First-principles data

Within r²SCANh, a neutral Zn antisite on the Te site (Zn$_\text{Te}$) (next to 1 Cd and 3 Zn) in ordered Cd$_{0.5}$Zn$_{0.5}$Te [P3m1] (36-atom cell) (remark: doubtful) is found to have a calculated largest energy gap near the Fermi level of 0.918 eV.

As substituting for Te in BiTeF [P63mc] (1 in 8) was studied in r²SCAN+D3(BJ), where its calculated largest energy gap near the Fermi level equals 0.948 eV and its calculated E$_{gap}$ (HOMO-LUMO) equals 0.000 eV.

Within DFT (LDA), SiSe$_{2}$ [Ibam] is found to have a calculated largest energy gap near the Fermi level of 1.294 eV and a calculated E$_{gap}$ (HOMO-LUMO) of 1.294 eV. Measurements on SiSe2 (phase not stated) find a band gap of 2.4 eV.

Within DFT-PBEsol, a neutral O monovacancy (V$_\text{O}$) in antiperovskite Li$_{3}$OCl (40-atom cell) is found to have a calculated largest energy gap near the Fermi level of 2.817 eV and a calculated E$_{gap}$ (HOMO-LUMO) of 1.615 eV.

Cl substituting for O (site 2 of 3) in Te2GeO6 [P21/c] (1 in 24) was studied in DFT (r2SCAN), where its calculated largest energy gap near the Fermi level equals 1.878 eV and its calculated E$_{gap}$ (HOMO-LUMO) equals 1.222 eV.

Within hybrid DFT (HSE06), B1 MgSe is found to have a calculated largest energy gap near the Fermi level of 2.671 eV and a calculated E$_{gap}$ (HOMO-LUMO) of 2.671 eV. In the lab, MgSe (zinc blende, F-43m) shows a band gap of 4.05 eV (300 K).

Within DFT-PBEsol, C substituting for N in layered hexagonal AlN [P63/mmc] (1 in 24) is found to have a calculated largest energy gap near the Fermi level of 3.139 eV and a calculated E$_{gap}$ (HOMO-LUMO) of 0.000 eV. As measured, undoped AlN (adamantine, P63mc) has a band gap of 6.2 eV (300 K).

Within DFT-PBEsol, a neutral S monovacancy (V$_\text{S}$) (site 1 of 2) in Li$_{3}$BS$_{3}$ [Pnma] (28-atom cell) is found to have a calculated largest energy gap near the Fermi level of 1.655 eV and a calculated E$_{gap}$ (HOMO-LUMO) of 1.655 eV.

An As-for-O substitution (As$_\text{O}$) (site 1 of 5) in In$_{2}$PO$_{5}$ [P$\bar{1}$] (1 in 20) was studied in revPBE+D3(BJ), where its calculated largest energy gap near the Fermi level equals 0.842 eV and its calculated E$_{gap}$ (HOMO-LUMO) equals 0.229 eV.

Ba$_{2}$SrSn$_{3}$O$_{9}$ [P$\bar{3}$m1] was studied in DFT-PBE, where its calculated largest energy gap near the Fermi level equals 0.526 eV and its calculated E$_{gap}$ (HOMO-LUMO) equals 0.526 eV.

Within DFT (LDA), 1T-HfS2 [P-3m1] is found to have a calculated largest energy gap near the Fermi level of 0.706 eV and a calculated E$_{gap}$ (HOMO-LUMO) of 0.706 eV. In the lab, it shows a band gap of 1.96 eV (n-type).

Within hybrid DFT (HSE06), In2Ga3AlN6 [Pm] is found to have a calculated largest energy gap near the Fermi level of 1.669 eV and a calculated E$_{gap}$ (HOMO-LUMO) of 1.669 eV.

Within PBE0, a N-for-O substitution (N$_\text{O}$) (6-fold site) in A-type Sc$_{2}$O$_{3}$ (16.7% N) is found to have a calculated largest energy gap near the Fermi level of 2.482 eV, a calculated E$_{gap}$ (HOMO-LUMO) of 1.382 eV, a net magnetic moment of the simulation cell (spin only) of 1 μ_B and a highest spin moment of any atom of 0.722 μ_B. When undoped Sc2O3 (Ia-3) is measured, the band gap is 6.3 eV.

Within DFT (r2SCAN), P substituting for N (site 1 of 4) in Ga2InN3 [R3] (1 in 12) is found to have a calculated largest energy gap near the Fermi level of 1.130 eV and a calculated E$_{gap}$ (HOMO-LUMO) of 1.130 eV.

Neutral interstitial N (N$_\text{i}$) in GeSi$_{2}$N$_{4}$ [Imma] (28-atom cell) was studied in DFT-PBE, where its calculated largest energy gap near the Fermi level equals 0.273 eV and its calculated E$_{gap}$ (HOMO-LUMO) equals 0.000 eV.

A Ge-for-In substitution (Ge$_\text{In}$) (next to 1 In and 3 Se) in ordered InSe$_{0.5}$S$_{0.5}$ [P$\bar{6}$m2] (1 in 16) was studied in PBE+D3(BJ) (remark: doubtful: the moment doesn't fit the electron count, so bands are partly filled on this k-mesh), where its calculated largest energy gap near the Fermi level equals 0.213 eV and its calculated E$_{gap}$ (HOMO-LUMO) equals 0.000 eV.